DFT results

With r2SCAN+U, we obtain for WAs2O7 [P1] a bulk modulus of 85 GPa.
Calculations on MnAs3 [Im-3] with r2SCAN yield a bulk modulus of 36 GPa.
With r2SCAN+rVV10, we obtain for orthorhombic caesium lead bromide a bulk modulus of 19 GPa. When CsPbBr3 (Pnma) is measured, the bulk modulus is 15 GPa (orange 3D perovskite, single crystal, high-pressure single-crystal XRD).
With r2SCAN+U, we obtain for NiU2O6 [P321] a bulk modulus of 151 GPa.
With r2SCAN, we obtain for Ni5Ge3 [R-3m] a bulk modulus of 159 GPa.
With r2SCAN+rVV10, we obtain for BaTa18Mo16As4 [P4/mmm] a bulk modulus of 170 GPa.
Calculations on Fe7Co2 [P-3m1] with r2SCAN yield a bulk modulus of 195 GPa.
With r2SCAN+rVV10, we obtain for barium ferrate(VI) [Pnma] a bulk modulus of 60 GPa.
With r2SCAN+rVV10, we obtain for In4TiSe4S4 [R3m] a bulk modulus of 57 GPa.
With r2SCAN, we obtain for Nb5N6 [C2/m] a bulk modulus of 287 GPa.
Calculations on Pr2Br5 [P2_1/m] with r2SCAN+rVV10 yield a bulk modulus of 29 GPa.
Calculations on Ti2Mn3Ge [P6_3/mmc] with r2SCAN yield a bulk modulus of 95 GPa.
Calculations on La2YGa [P4/mmm] with r2SCAN yield a bulk modulus of 43 GPa.
With r2SCAN+U, we obtain for Rb2NiTeO6 [P-3m1] a bulk modulus of 40 GPa.
Calculations on Sr7CrTa4V4O24 [Cmm2] with r2SCAN+U yield a bulk modulus of 164 GPa.
Calculations on YTi30C31 [R-3] with r2SCAN yield a bulk modulus of 256 GPa.